When B at the Ge position in BaSrGeS4 in P2_1/m (25% B doping) is calculated with DFT-HSE06, the computed widest gap near the Fermi level is 2.868 eV and the computed gap between filled and empty levels is 0.000 eV.

When La2NbO5 in I4/m is calculated with r²SCAN+rVV10, the computed widest gap near the Fermi level is 2.024 eV and the computed gap between filled and empty levels is 2.024 eV.

We ran DFT-HSE06 on Ga at the B position in CaB2SiO6 in R-3 (7.14% Ga doping) and found that its computed widest gap near the Fermi level is 7.505 eV and its computed gap between filled and empty levels is 7.505 eV.

When a neutral K vacancy defect in K2B2S7 in P-1 (cell size N_atoms = 44) is calculated with DFT-HSE06, the computed widest gap near the Fermi level is 3.326 eV, the computed gap between filled and empty levels is 0.055 eV, the net spin moment of the cell is 1 μB and the largest spin moment on one atom is 0.067 μB.

When a neutral Te vacancy defect (next to 1 Ga and 2 In) in ordered In0.5Ga1.5Se2Te in Cm (cell size N_atoms = 30) is calculated with r²SCAN+D4, the computed widest gap near the Fermi level is 1.036 eV and the computed gap between filled and empty levels is 1.036 eV.

We ran DFT-HSE06 on Ge substituting for Pb (next to 6 S) in MgPb3S2Se2 in R3m (1 in 12) and found that its computed widest gap near the Fermi level is 0.796 eV and its computed gap between filled and empty levels is 0.796 eV.

We ran MS2 on Ga substituting for In (next to 3 As and 1 P) in CuPt-ordered In2PAs in R3m (1 in 14) and found that its computed widest gap near the Fermi level is 0.456 eV and its computed gap between filled and empty levels is 0.456 eV.

We ran HSEsol on Ba2AlNbO6 in Fm-3m and found that its computed widest gap near the Fermi level is 4.625 eV and its computed gap between filled and empty levels is 4.625 eV.

When vacancy-ordered double perovskite Cs2ZrCl6 is calculated with DD-PBE0, the computed widest gap near the Fermi level is 6.512 eV and the computed gap between filled and empty levels is 6.512 eV. As measured, Cs2ZrCl6 (Fm-3m) has an optical gap of 4.77 eV (nanostructure, UV-visible absorption onset).

When α-Ga2O3 in R-3c is calculated with DD-RSH-CAM, the computed widest gap near the Fermi level is 6.099 eV and the computed gap between filled and empty levels is 6.099 eV. As measured, it has a band gap of 5.1 eV (α, corundum).

We ran DFT-HSE06 on Ga6PAs5 in P31m and found that its computed widest gap near the Fermi level is 1.675 eV and its computed gap between filled and empty levels is 1.675 eV.

When alpha-V2O5 in Pmmn is calculated with PBEsol+U, the computed widest gap near the Fermi level is 2.271 eV and the computed gap between filled and empty levels is 2.271 eV. In the lab, it shows an optical gap of 2.3 eV (orthorhombic layered (Pmmn), single crystal, 300 K, transmission EELS).

We ran B3LYP on Cd substituting for Au in Au3NbTe4 in P-43m (1 in 12) (remark: doubtful) and found that its computed widest gap near the Fermi level is 0.861 eV and its computed gap between filled and empty levels is 0.861 eV.

We ran BEEF-vdW on Mn at the W position in scheelite-type BaWO4 in I4_1/a (substituted fraction x = 1/4) and found that its computed widest gap near the Fermi level is 1.770 eV and its computed gap between filled and empty levels is 0.017 eV.

We ran DFT-HSE06 on Bi at the Te position (site 2 of 2) in ordered CdS0.2Te0.8 in Cm (substituted fraction x = 1/12) and found that its computed widest gap near the Fermi level is 0.860 eV and its computed gap between filled and empty levels is 0.000 eV.

We ran DFT-HSE06 on a neutral F interstitial in Sr2GeO4 in P21/m (28-atom cell) and found that its computed widest gap near the Fermi level is 3.180 eV, its computed gap between filled and empty levels is 2.342 eV, its net spin moment of the cell is 1 μB and its largest spin moment on one atom is 0.495 μB.